Calculated properties

## FeInO3 [R32], at 4 GPa
DFT (PBEsol) results
magnetization M: 0.00 μB/atom

## NaBiF2Br2 [P4mm]
hybrid DFT (HSE06) results
theoretical min. direct gap: 2.424 eV

## eta2-AlCu [C2/m], +0.8% biaxial strain in the (100) plane
EAM (force field) results
volume per atom: 13.5 Å3/atom
measured: unstrained AlCu (C2/m): volume = 14.03 Å³/atom (diffraction)

## In3SbBi2 [Pmm2], ε_biax = +1% in the (001) plane
PBE+D3 results
remark: doubtful
D(E) averaged from about 0.4 eV below to about 0.4 eV above E_F: 0.291 states/eV per atom
E_strain: 1.091 meV/atom

## Ga2Al2N3P [Pmm2]
DFT (LDA) results
volume per atom: 12.6 Å3/atom

## LaNi12Zn [Fm-3c]
DFT (PBE) results
lattice parameter a: 11.28 Å

## W3Hf5Si6Ge2 [Pmm2]
DFT (PBEsol) results
lattice parameter a: 3.210 Å
cell length b: 8.104 Å
unit cell dimension c: 10.14 Å
density: 11.07 g/cm^3
nearest-neighbor distance averaged over all atoms: 2.636 Å
shortest center-to-vertex distance in the Ge coordination polyhedron: 2.598 Å

## neodymium cuprate [I4/mmm], ε_[100] = +1.5%, uniaxial
DFT (PBEsol) results
unit cell dimension c: 11.73 Å
density: 7.706 g/cm^3
nearest-neighbor distance averaged over all atoms: 2.144 Å
shortest center-to-vertex distance in the Nd coordination polyhedron: 2.292 Å
distance from Nd to its farthest first-shell neighbor: 2.312 Å
average transverse strain: -0.484 %
measured: unstrained Nd2CuO4 (T' (214-T'), I4/mmm): a = 3.9, c = 12.2 Å (approximate, rounded value); unstrained Nd2CuO4 (tetragonal, I4/mmm): density = 7.3 g/cm³